First-principles data

At the r²SCAN level, CaNbSi₂O₇ [C2, #5] shows an effective density of valence states at 300 K of 1.2e+21 per cm³. According to HSE06, Y₄Se₃ [R3̄m, #166] has a calculated band gap of 0.00 eV. According to r2SCAN shifted to the HSE06 gap, MgP₄ (magnesium tetraphosphide) [P2₁/c, #14] has a calculated onset above band gap of 0.67 eV, an onset of direct absorption at 10 per μm of 2.83 eV, a direct absorption at 589 nm of 2.2 per μm and an efficiency of an ideal solar cell 0.5 μm thick by direct absorption of 19.2 %. At the r²SCAN level, BaZnOSe [Cmcm, #63] shows a mean Bader charge (Ba) of 1.51 e, a mean Bader charge (Zn) of 0.99 e, a mean Bader charge (O) of -1.39 e and a mean Bader charge (Se) of -1.12 e. According to r²SCAN, Ca₃Pt₇B₂ [R3̄m, #166] (remark: metallic, and in good metals electrons carry most of the heat) has a bulk over shear modulus of 2.25, a longitudinal sound speed of 4.42 km/s, a transverse sound speed of 2.33 km/s, a mean sound speed of 2.61 km/s, a Debye temperature of 305 K and a minimum lattice thermal conductivity of 0.78 W/(m K). According to HSE06, kesterite copper zinc tin selenide [I4̄, #82] has a calculated band gap of 0.78 eV. Measurements on Cu2ZnSnSe4 (I-4) find a band gap of 1.0 eV. According to r2SCAN+rVV10 shifted to the HSE06 gap, C₁₂H₁₀Mn₂N₄O₁₀ [P2₁/c, #14] has an onset of direct absorption at 1 per μm of 3.17 eV, a calculated onset above band gap of 0.01 eV, an onset of direct absorption at 10 per μm of 4.76 eV, a direct absorption at 589 nm of 0.00 per μm and an efficiency of an ideal solar cell 0.5 μm thick by direct absorption of 2.7 %. According to r²SCAN, La3ZrZn4 [P4/mmm] has a volume of 24.1 Å³/atom. At the r²SCAN level, La₂Ag₂In [P4/mbm, #127] shows a unscreened plasma energy of free electrons of 3.35 eV, a least unscreened plasma energy over polarisations of 3.03 eV, a lowest plasmon of 7.02 eV, a plasmonic quality −ε1/ε2 at 633 nm of 0.18, a sunlight absorbed by an opaque piece of 42 % and a daylight through a 10 nm film of 32 %. At the r²SCAN level, Sc2V2Ge2N [I4/mmm] shows a bulk modulus of 111 GPa. At the r²SCAN level, CsMnN₂ [Cmce, #64] shows a largest spin moment within a sphere of 1.10 μB. According to r²SCAN, AcFePH [P4/nmm] has a nearest neighbours (Fe–P) of 2.43 Å and a nearest neighbours (Ac–H) of 2.57 Å. At the r²SCAN level, La2ZnIn [P4/mmm] shows a mean Bader charge (La) of 1.16 e, a mean Bader charge (Zn) of -1.15 e and a mean Bader charge (In) of -1.16 e. According to r²SCAN, SrZnSn [P6₃/mmc, #194] has a reflectance (450 nm) of 38 %, a reflectance (550 nm) of 54 %, a reflectance (633 nm) of 58 % and a reflectance (650 nm) of 58 %. At the r²SCAN level, Na₂Eu(CO₃)F₃ [Pbca, #61] shows a mean Bader charge (Na) of 0.90 e, a mean Bader charge (Eu) of 2.24 e, a mean Bader charge (C) of 2.37 e, a mean Bader charge (O) of -1.32 e and a mean Bader charge (F) of -0.82 e. According to r2SCAN+U shifted to the HSE06 gap, SrCaV(PO₄)₂ [P1̄, #2] has a refractive index at 589 nm (at 11° from b) of 1.70, a refractive index at 589 nm (at 23° from c) of 1.72 and a refractive index at 589 nm (at 29° from a) of 1.72.